rhombohedral AgNO3 in R-3c, no. 167; r²SCAN (remark: without LO-TO splitting); highest-frequency Γ mode without LO–TO splitting: 1326 cm^-1
stannite Cu2HgSiTe4 in I-42m, -3.6% biaxial strain in the (001) plane; LDA (remark: without LO-TO splitting); highest-frequency Γ mode without LO–TO splitting: 372 cm^-1
ZrB2 in P6/mmm, on the lattice of TaB2; PET-OMat-S (machine-learned potential) (remark: without LO-TO splitting); highest-frequency Γ mode without LO–TO splitting: 829 cm^-1
2H-AlN, +1.6% (10-10) biaxial strain; LDA (remark: without LO-TO splitting); highest-frequency Γ mode without LO–TO splitting: 716 cm^-1 [lab value: AlN (F-43m): highest zone-centre phonon 646 cm⁻¹ (film, infrared spectroscopic ellipsometry)]
monoclinic ordered Mg0.375Cd0.5Hg0.125Se in Pm, no. 6; SevenNet-0 (machine-learned potential) (remark: without LO-TO splitting); highest-frequency Γ mode without LO–TO splitting: 263 cm^-1
MnPtGa in F-43m, on the lattice of MnPtSb; PBE (remark: without LO-TO splitting); highest-frequency Γ mode without LO–TO splitting: 145 cm^-1
Mg4Se3Te in P3m1; PBEsol (remark: without LO-TO splitting); highest-frequency Γ mode without LO–TO splitting: 316 cm^-1
gamma-N4Si3, +0.5% (001) biaxial strain; PBE (remark: without LO-TO splitting); highest-frequency Γ mode without LO–TO splitting: 927 cm^-1 [lab value: unstrained N4Si3 (P63/m): highest zone-centre phonon 1047 cm⁻¹ (Raman)]
cubic double perovskite AgBr6Cs2In; PBEsol (remark: without LO-TO splitting); highest-frequency Γ mode without LO–TO splitting: 169 cm^-1
rock-salt CsF; r²SCAN (remark: without LO-TO splitting); highest-frequency Γ mode without LO–TO splitting: 124 cm^-1 [lab value: CsF (Fm-3m): highest zone-centre phonon 127 cm⁻¹ (film, far-infrared transmission)]
WMoO6 in Fm-3m; PET-OMat-S (machine-learned potential) (remark: without LO-TO splitting); highest-frequency Γ mode without LO–TO splitting: 963 cm^-1
AlB3N4 in Imm2, at 1.5 GPa; GFN1-xTB (tight binding) (remark: doubtful: it relaxed to a cell whose proportions differ from the given one's by over 8%; without LO-TO splitting); highest-frequency Γ mode without LO–TO splitting: 1454 cm^-1
cadmoselite (CdSe); PBE (remark: without LO-TO splitting); highest-frequency Γ mode without LO–TO splitting: 174 cm^-1
tetragonal O3SrTi in I4/mcm, no. 140, ε = +2% along [001], all other strain components zero; r²SCAN (remark: without LO-TO splitting); highest-frequency Γ mode without LO–TO splitting: 809 cm^-1 [lab value: unstrained O3SrTi (cubic perovskite, Pm-3m): highest zone-centre phonon 544 cm⁻¹ (single crystal, 300 K, infrared ellipsometry)]
tetragonal F4K2Pd in P4/mmm, no. 123; PBEsol (remark: without LO-TO splitting); highest-frequency Γ mode without LO–TO splitting: 533 cm^-1
rhombohedral ordered Si0.5Sn0.5 in R-3m, no. 166, -1% (11-20) biaxial strain; PBE (remark: without LO-TO splitting); highest-frequency Γ mode without LO–TO splitting: 445 cm^-1